Within r2SCAN, rhombohedral BTO (R3m) (under 15 GPa pressure) is found to have a bulk modulus of 244 GPa. As measured, BaTiO3 (rhombohedral perovskite, R3m) has a bulk modulus of 124 GPa (175 K, high-pressure neutron powder diffraction).

La2SnSe (R-3m) was studied in PET-OMat-S (machine-learned potential), where its bulk modulus equals 52 GPa.

Within PET-MAD-S 1.6 (machine-learned potential), InB4PSb4 (I-4) is found to have a bulk modulus of 91 GPa.

SrZrSb (I4/mmm) was studied in PBEsol, where its bulk modulus equals 47 GPa.

Sn2Si5Ge (Pm) was studied in HSE06, where its bulk modulus equals 77 GPa.

Within PET-OMat-S (machine-learned potential), ScZrNi4Al2 (P-6m2) is found to have a bulk modulus of 132 GPa.

Hf2NiAu (P4mm) was studied in SevenNet-0 (machine-learned potential), where its bulk modulus equals 169 GPa.

BaVBiO6 (P312) was studied in PET-OMAD-S (machine-learned potential), where its bulk modulus equals 81 GPa.

CuSnAsTe (R3m) was studied in PET-OMAD-S (machine-learned potential), where its bulk modulus equals 56 GPa.

Al4P2AsSb (I-4) was studied in PBEsol, where its bulk modulus equals 73 GPa.

Within MACE-MPA-0 (machine-learned potential), La2RuAlO6 (R-3) is found to have a bulk modulus of 175 GPa.

BaSbH (R3m) was studied in PBEsol, where its bulk modulus equals 27 GPa.

Zr2HfN (P6_3/mmc) was studied in PET-OMAD-S (machine-learned potential), where its bulk modulus equals 122 GPa.

Within vdW-DF-cx, Ir2InPb (P4/mmm) is found to have a bulk modulus of 171 GPa.

Within HSE06, YRu2Zn2C (P4/mmm) is found to have a bulk modulus of 170 GPa.

Within PBEsol, CaZnCuGe2 (I-4m2) is found to have a bulk modulus of 79 GPa.